Simulation summary

We ran LDA on hexagonal Si1 W1 Zr1 (P6̄2m) and found that its calculated bandgap energy is 0.00 eV.
When the B2 ScAg(1 1 0) surface (Pm3̄m) (9.6 Å slab) is calculated with revPBE, the calculated bandgap energy is 0.00 eV.
We ran HSE06@PBE on monoclinic Ge1 In2 O7 Si1 (Cm) and found that its calculated bandgap energy is 4.24 eV.
We ran HSE06@PBE on Ga3As2Sb (Imm2) and found that its calculated bandgap energy is 0.80 eV.
We ran HSE06@PBE on the (001) surface of Ga2Al2GeO8 (C2/m) (22.9 Å film) and found that its calculated bandgap energy is 3.37 eV.
We ran LDA on chalcopyrite-type ZnGeP₂ and found that its calculated bandgap energy is 1.00 eV. As measured, it has a band gap of 2.2 eV.
We ran WC+SOC on B1 HfN and found that its calculated bandgap energy is 0.00 eV. In the lab, it shows a band gap of 0 eV (a metal, no gap).
We ran HSE on the monoclinic ordered MgS₀.₅Te₀.₅(0 1 0) surface (Cm) (8.7 Å slab) and found that its calculated bandgap energy is 3.20 eV.
When orthorhombic tridymite (SiO2) (C2221) is calculated with HSE06@PBE, the calculated bandgap energy is 7.43 eV. As measured, SiO2 (amorphous, fused silica) has a band gap of 8.9 eV.
We ran HSE06@PBE on a freestanding sheet of rhombohedral Bi1 Sb1 Se2 Te1 (R3m) (2 monolayers) and found that its calculated bandgap energy is 0.68 eV. Measurements on bulk Bi1 Sb1 Se2 Te1 (alloy, R-3m) find a band gap of 0.26 eV (5 K, onset of infrared transmittance).
We ran r²SCAN on cubic Na3 Te3 Tl1 (Pm3̄m) and found that its calculated bandgap energy is 0.00 eV.
We ran HSE06@PBE on the trigonal Mg2 S3 Se3 Sn1 Zn3(101̄0) surface (P31m) (18.1 Å slab) and found that its calculated bandgap energy is 1.93 eV.
We ran HSE06@PBE on monoclinic Mg1 Pb1 Se3 Sn3 Te2 (Cm) and found that its calculated bandgap energy is 0.56 eV.
We ran GGA-PBE on monoclinic Hg3 Se1 Te4 Zn2 (Cm) and found that its calculated bandgap energy is 0.00 eV.
We ran HSE06@PBE on a freestanding sheet of monoclinic ordered W₀.₅Mo₀.₅Te₂ (C2/m) (1 monolayer) and found that its calculated bandgap energy is 1.62 eV.
We ran HSE on trigonal Cd3 S2 Se1 (P3m1) and found that its calculated bandgap energy is 1.65 eV.